Crystal & Symmetry & System & Theory & Remark & Computed energy band gap [eV] & experimental value \\
\hline
MgSeO4 & Cmcm & - & HSEsol & - & 5.51 & - \\
Mg3Sb2 & I41/acd & - & HSE06 & - & 1.74 & Mg3Sb2 (P-3m1): band gap 0.8 eV \\
tin(IV) pyrophosphate (SnP2O7) & P63/m, #176 & - & G0W0 with spin-orbit coupling & - & 7.98 & - \\
ordered Hf0.5Ti0.5O2 & P-1, #2 & - & HSE06 & - & 4.93 & Hf0.5Ti0.5O2 (orthorhombic, Pbcn): optical gap 3.42 eV (film, annealed, indirect allowed transition, XPS Hf:Ti 0.38:0.62, optical absorption) \\
Zn2Ru5Te12 & Pmn21, #31 & - & HSE06 & - & 1.12 & - \\
Tb3ZrS6 & Pnnm, #58 & - & r²SCAN+rVV10 & 4f levels left out & 0.00 & - \\
SrCa2LaIr & P4/mmm, #123 & - & r²SCAN & - & 0.00 & - \\
Mo3SBr3 & R-3, #148 & - & r²SCAN & - & 0.22 & - \\
Zr4C3 & C2/c, #15 & - & r²SCAN & - & 0.00 & - \\
ilmenite-type zinc metastannate & R-3, #148 & - & r²SCAN+rVV10 & - & 2.20 & band gap 3.7 eV (powder, optical absorption) \\
Zn4InPTe4 & R3m, #160 & - & G0W0 with spin-orbit coupling & - & 1.43 & - \\
ordered GeSe0.5S0.5 & R-3m, #166 & - & HSE06 & - & 0.13 & GeSe0.5S0.5 (alloy, Pnma): band gap 1.38 eV (polarised absorption and photoreflectance) \\
indium sulfide (In2S3) & R3m, #160 & - & HSE06 & - & 2.01 & In2S3 (β, I41/amd): band gap 2.1 eV (indirect) \\
hexagonal lanthanum oxide & - & - & HSE06 & - & 5.29 & band gap 6.0 eV \\
Sb4Te2Se & P-3m1, #164 & - & HSE06 & without spin-orbit coupling & 0.00 & - \\
NaCa2Y2AsS4 & C2/m, #12 & start: r²SCAN & GW (G0W0@r²SCAN) & - & 1.71 & - \\
Ti4Os3 & I4/mmm, #139 & - & r²SCAN & - & 0.00 & - \\
Gd3Y5O12 & P1, #1 & - & r²SCAN & - & 4.24 & - \\
CuMgAuSiTe4 & I-4, #82 & - & HSE06+D3 & - & 1.46 & - \\
Pd3P4S2 & Pbca & - & r²SCAN+rVV10 & - & 0.80 & - \\
magnesium hydroxybromide (Mg(OH)Br) & P63mc, #186 & - & HSE06 & - & 4.09 & - \\
CdSe2 & Pbca, #61 & - & HSEsol & - & 1.24 & - \\
Ga2Ge3Se & I-4m2, #119 & - & HSE06 & - & 0.34 & - \\
Ca2MgBe2P2S2 & P-3m1, #164 & - & HSE06+D3 & - & 1.81 & - \\